Computed values

| compound | space group | system | method | remark | result | observed |
|---|---|---|---|---|---|---|
| Tl2HgSnTe4 (thallium mercury tin telluride) | I-42m, no. 121 | (100)-oriented surface, d_slab = 12.6 Å | WC | - | E_vac − E_VBM 5.2 eV | - |
| BiO2 (bismuth oxide) | C2/c, no. 15 | (001)-oriented surface, d_slab = 9.3 Å | DFT-PBEsol | - | calculated band gap 0.0 eV | bulk BiO2 (C2/c): optical gap = 2.0 eV (at an unstated temperature) |
| In2Ga2Al2P3Sb2As | P1, no. 1 | - | PET-OMat-S (machine-learned potential) | - | ΔHf -0.2 eV/atom | - |
| SrAu2Sn2 intermetallic | P-1, no. 2 | - | DFT-PBEsol | - | electronic density of states near the Fermi level (within about 0.4 eV) 0.385 states/eV per atom | - |
| Mn3Sb (manganese antimonide) | - | (111)-oriented film, t ≈ 9 Å, outermost Mn atoms replaced with Ni | PBEsol+SOC | - | electronic density of states near the Fermi level (within about 0.2 eV) 1.129 states/eV per atom; maximum atom-resolved spin moment 2.251 μB; max. abs. orbital moment on a single atom 0.025 μB | - |
| La2Cu3Ge (lanthanum copper germanide) | Fmmm, no. 69 | - | v2-sregTM | - | electronic density of states near the Fermi level (within about 0.4 eV) 0.682 states/eV per atom | - |
| Mn6BSiGe | P-6, no. 174 | - | DFT-r2SCAN | - | electronic density of states near the Fermi level (within about 0.4 eV) 0.502 states/eV per atom; spin polarisation of the electronic states near the Fermi level -25.79 %; maximum atom-resolved spin moment 3.245 μB; enthalpy of mixing ΔH_mix from the P-62m end members Mn6BGe2 and Mn6BSi2 2.469 meV/atom | - |
| Zr3Ta4C7 (zirconium tantalum carbide) | P-1, no. 2 | - | DFT-HSE06 | - | electronic density of states near the Fermi level (within about 0.4 eV) 0.216 states/eV per atom | - |
| K2CuNbSe4 (potassium copper niobium selenide) | Fddd, no. 70 | (100)-oriented surface, d_slab = 7.1 Å | HISS | - | calculated smallest valence-to-conduction band gap at the same k-point 0.323 eV | - |
| Cd2Zn3Se5 | R3m | (11-20) surface, 8.2 Å film | DFT-r2SCAN | - | specific surface energy 0.3 J m⁻² | - |
| Sr2SnGe2 | P4/mbm | neutral Ge-on-Sn antisite, 30-atom cell, from the pure elements | PET-MAD-S 1.6 (machine-learned potential) | doubtful: the cell's symmetry or starting geometry may have kept it from a lower structure | E_form 0.6 eV | - |
| RbScO2 (rubidium scandium oxide) | I-42d, no. 122 | (110)-oriented surface, d_slab = 8.4 Å | r2SCAN+D3(BJ) | - | conduction band minimum below the vacuum level 1.2 eV | - |
| chalcopyrite MgSiAs2 | I-42d | Ru substituting for Mg, 1 in 10 | DFT-HSE06 | - | calculated widest DOS gap near the Fermi level EF 1.208 eV; calculated energy gap between occupied and unoccupied states 1.208 eV; net magnetic moment of the simulation cell (spin only) 2 μB; maximum atom-resolved spin moment 1.287 μB | undoped MgSiAs2 (I-42d): band gap = 1.83 eV |
| Y6Ge2As3Se | P-1 | neutral Se-on-Ge antisite, 36-atom cell | DFT-HSE06 | - | electronic density of states near the Fermi level (within about 0.4 eV) 0.187 states/eV per atom | - |
| Ta4Mo intermetallic | I4/mmm, no. 139 | (001)-oriented surface, d_slab = 8.2 Å | rMS-RPBEl | - | calculated band gap 0.0 eV | - |
| Zn2In2PNO2 | Pm, no. 6 | - | SevenNet-l3i5 (machine-learned potential) | - | isotropic aggregate VS 2.284 km/s; elastic Debye temperature θD 302.1 K | - |
| Mo2Re2S5Te3 | Pm | As substituting for S (site 4 of 5), 1 in 10 | HSE12s | - | electronic density of states near the Fermi level (within about 0.4 eV) 0.306 states/eV per atom | - |
| Mg2MnI3Br3 | P1 | - | PBEsol+DMFT | - | maximum long-time d-shell magnetic moment in the paramagnetic phase 4.870 μB; instantaneous d-shell moment (maximum over sites) 4.882 μB | - |
| ordered Hf2.5Zr1.5N | C2/c, no. 15 | neutral point defect V_Zr (13-fold site), supercell size: 40 atoms | DFT-PBEsol | - | electronic density of states near the Fermi level (within about 0.4 eV) 0.870 states/eV per atom | - |
| Hf2Fe2IrRhAlIn | I2_12_12_1, no. 24 | - | TPSS | doubtful: it includes the strain energy of another functional's geometry | ΔHf -0.6 eV/atom | - |
| ordered Si0.5Ge0.1Sn0.4 | Imm2, no. 44 | neutral point defect Sn_Si (site 5 of 5), vs. pure elements, 30 atoms/cell | DFT (LDA) | doubtful: it includes the strain energy of another functional's geometry | E_form -0.3 eV | - |
| Sr5InGa5 intermetallic | P-6m2, no. 187 | - | mBEEF | - | electronic density of states near the Fermi level (within about 0.4 eV) 0.518 states/eV per atom | - |
| BaNi2Cu3 intermetallic | Cmcm, no. 63 | - | DFT-PBEsol | - | electronic density of states near the Fermi level (within about 0.4 eV) 0.754 states/eV per atom | - |
| ordered Hg0.5Zn0.5S | Pm, no. 6 | neutral point defect Zn_Hg (site 3 of 3), vs. pure elements, 24 atoms/cell | PET-OMAD-S (machine-learned potential) | - | E_form -1.3 eV | - |
| V6Ga2C (vanadium gallium carbide) | - | (101)-oriented film, thickness t ≈ 9 Å (ordered-cell indices), Nb substitution at the outermost V sites | DFT-HSE06 | - | calculated band gap 0.0 eV | - |
| V3Ag2 intermetallic | I4/mmm, no. 139 | (110)-oriented surface, d_slab = 6.4 Å | DFT-PBEsol | - | electronic density of states near the Fermi level (within about 0.2 eV) 0.801 states/eV per atom | - |
| ordered In0.4Al0.6P(11-20) slab | R3m, no. 160 | d_slab = 4.0 Å | revTPSS | - | E_vac − E_VBM 5.8 eV | - |
| ScAgGa intermetallic | Immm, no. 71 | (100)-oriented surface, d_slab = 6.7 Å | r2SCAN+D3(BJ)-ATM | - | specific surface energy 1.6 J m⁻² | - |
| Hf2TiTe6 | C2/m | - | DFT-r2SCAN | - | electronic density of states near the Fermi level (within about 0.2 eV) 0.266 states/eV per atom | - |
| BaY3Ru intermetallic | P6_3/mmc, no. 194 | neutral point defect V_Y, supercell size: 30 atoms | DFT-r2SCAN | - | electronic density of states near the Fermi level (within about 0.4 eV) 0.926 states/eV per atom | - |
| BaCaTe4 | P4/nbm | - | DFT-HSE06 | - | calculated band gap 0.9 eV | - |
| Mg2B (magnesium boride) | C2/m, no. 12 | - | r2SCAN+rVV10 | - | electronic density of states near the Fermi level (within about 0.2 eV) 0.292 states/eV per atom | - |